- Al2C2Ta (P63/mmc, #194): DFT (r2SCAN) (remark: doubtful: the average over energy may be far from the value at the Fermi level itself, and can even change the other way) mean density of states in a window of roughly ±0.4 eV centred on EF 0.215 states/eV per atom
- Mo2NbReS8 (Pmm2, #25): GFN1-xTB (tight binding) (remark: doubtful: it relaxed to a cell whose proportions differ from the given one's by over 8%) mean density of states in a window of roughly ±0.4 eV centred on EF 0.531 states/eV per atom
- Ca2Ni (Pnma, #62): MACE-MPA-0 (machine-learned potential) (remark: without LO-TO splitting) highest Γ-point phonon frequency 195 cm⁻¹
- Mn2NiO8 (P-3, #147), 2D form, layer count 3: rVV10 magnetization M 0.18 μ_B/atom
- PdPtS3Se (Cm, #8): r2SCAN+D3(BJ) S–neighbour distance averaged over the 3 closest atoms 2.392 Å, Se–neighbour distance averaged over the 3 closest atoms 2.484 Å
- (11-20)-oriented Ba2CaSr surface (R3m, #160), 8.3 Å slab: hybrid DFT (HSE06) (remark: doubtful: the cells may differ in a second way, such as a distortion that only some of them made, so their differences needn't come from the stated change) mean density of states in a window of roughly ±0.2 eV centred on EF 1.205 states/eV per atom
- EuPtGe3 (I4mm): TASK maximum site-projected spin moment 6.512 μ_B
- FeNiZn2 (P4mm, #99), Os dopant on a Fe site, 1 out of 8: PBEsol+DMFT max. long-lived d moment (PM state) 2.198 μ_B, max. d-shell μ_inst 2.520 μ_B
- Cl6KV (F-43m, #216), Mo dopant on a vanadium site, 1 out of 4: B1WC total spin magnetic moment of the cell 1 μ_B, maximum site-projected spin moment 0.736 μ_B
- As3CdCsZn3 (Pmm2, #25), neutral vacant Zn site (site 3 of 3), cell size N_atoms = 32: hybrid DFT (HSE06) calculated largest gap near EF 0.693 eV, calculated electronic gap between occupied and empty levels 0.000 eV
- D022 TaAl3 (I4/mmm), Ir substituting for Ta, 1 in 9: DFT-PBEsol substitutional energy 0.10 eV
- (110)-oriented Cr5V3 surface (P4/mmm, #123), 8.1 Å slab: r2SCAN+rVV10 work function 4.94 eV
- LaYAu4, (101) film, about 10 Å thick, with Cu for the outermost Au: HSEsol+SOC work function 3.62 eV
- Ba2Cd2Sb3 (C2/m, #12), neutral vacant Ba site (6-fold site), 28-atom cell, chemical potentials of the pure elements: rev-vdW-DF2 (remark: doubtful: it includes the strain energy of another functional's geometry) formation energy E_f 3.57 eV
- Ag5Cu4 (R3, #146): r2SCAN+SOC mean density of states in a window of roughly ±0.4 eV centred on EF 0.274 states/eV per atom
- zircon-type scandium vanadate (I41/amd, #141), Nb dopant on a vanadium site, 1 out of 6: DFT (r2SCAN) calculated largest gap near EF 3.130 eV, calculated electronic gap between occupied and empty levels 3.130 eV [observed: undoped ScVO4 (I41/amd): optical gap 3.49 eV (77 K, lowest band of the luminescence excitation spectrum)]
- (100)-oriented Nb2Se surface (C2/m, #12), 6.9 Å slab: DFT (r2SCAN) work function 3.81 eV
- V5Pd (C2/m): hybrid DFT (HSE06) mean density of states in a window of roughly ±0.2 eV centred on EF 0.573 states/eV per atom
- ScAlN2 (Pmm2), neutral N vacancy (site 6 of 6), 48-atom cell: r2SCAN-L (remark: doubtful) total spin magnetic moment of the cell 0.265 μ_B, maximum site-projected spin moment 0.024 μ_B
- Li7NbO6 (R3, #146), neutral vacant Li site (site 3 of 3), cell size N_atoms = 28: DFT (r2SCAN) mean radial shift ⟨Δr⟩ of the defect's first neighbours (negative if inward) 0.119 Å, maximum atomic displacement in the host lattice 0.150 Å
- (100)-oriented STe2Zn3 surface (Imm2, #44), 12.4 Å slab: Stillinger-Weber (force field) surface energy σ 0.81 J/m^2
- (010)-oriented BaCrO4Sr surface (P21/m, #11), 11.5 Å slab: DFT-PBEsol surface energy σ 0.52 J/m^2
- Ti3ZnC2 (P63/mmc), Hf substituting for Ti (3-fold site), 1 in 24: r2SCAN+SOC mean density of states in a window of roughly ±0.4 eV centred on EF 0.434 states/eV per atom
- AgAl6NiPt2 (P3m1, #156): DFT (r2SCAN) volume per atom 15.7 Å³ per atom